DFT results

Within rev-vdW-DF2, InGa$_{2}$TeSe$_{2}$ (P3m1, no. 156) (P = 1.5 GPa) is found to have a volume of 27.1 Å³ per atom.
Pd$_{2}$NiIn (P4/mmm, no. 123) was studied in LDA, where its volume equals 14.2 Å³ per atom.
Within rev-vdW-DF2, PtNO2F6 (Cmmm) (+1.6% uniaxial strain along [010]) is found to have a volume of 13.0 Å³ per atom.
Within HSE06, LaSr$_{3}$Pd (I4mm, no. 107) is found to have a volume of 44.9 Å³ per atom.
dolomite CaMgC$_{2}$O$_{6}$ (uniaxial strain ∥ [11$\bar{2}$0]: +0.8%) was studied in GGA-PBEsol, where its volume equals 10.6 Å³ per atom. Experimentally, unstrained CaMgC2O6 (R-3) has a volume of 10.69 Å³/atom (diffraction).
Zn$_{2}$Si$_{2}$PSb$_{2}$As (C2, no. 5) (+3% isotropic strain within the (001) plane) was studied in GGA-PBEsol, where its volume equals 24.3 Å³ per atom.
Ga$_{7}$AlTe$_{3}$Se$_{5}$ (P3m1, no. 156) (+0.75% isotropic strain within the (0001) plane) was studied in rev-vdW-DF2, where its volume equals 27.4 Å³ per atom.
BiN$_{2}$F$_{5}$ (Immm, no. 71) was studied in PET-OMat-S+D3(BJ) (machine-learned potential), where its volume equals 18.7 Å³ per atom.
Within r²SCAN, SrRh2SiGe (P4/nmm) is found to have a volume of 18.1 Å³ per atom.
Y$_{5}$P$_{4}$Sb (R$\bar{3}$m, no. 166) (-4.5% isotropic strain within the (10$\bar{1}$0) plane) was studied in r²SCAN, where its volume equals 22.7 Å³ per atom.
Ca2MgCu4Ga3 (P-4m2) was studied in PET-OMat-S (machine-learned potential), where its volume equals 18.6 Å³ per atom.
Within MACE-MPA-0+D3(BJ) (machine-learned potential), ZrS$_{2}$ (P6$_{3}$mc, no. 186) (+0.5% isotropic strain within the (0001) plane) is found to have a volume of 22.6 Å³ per atom.
Within GGA-PBEsol, Rb$_{2}$NaTa$_{3}$S$_{9}$ (P$\bar{3}$m1, no. 164) is found to have a volume of 22.3 Å³ per atom.
Rb3TaS4 (I-43m) was studied in HSE06, where its volume equals 33.5 Å³ per atom.
Within HSE06, Hg2ZnTe3 (I4/mmm) is found to have a volume of 26.7 Å³ per atom.
CuZnGaSe$_{3}$ (Cm, no. 8) (ordering with Cm symmetry, 57% of pairs unlike) was studied in GGA-PBEsol, where its volume equals 21.9 Å³ per atom.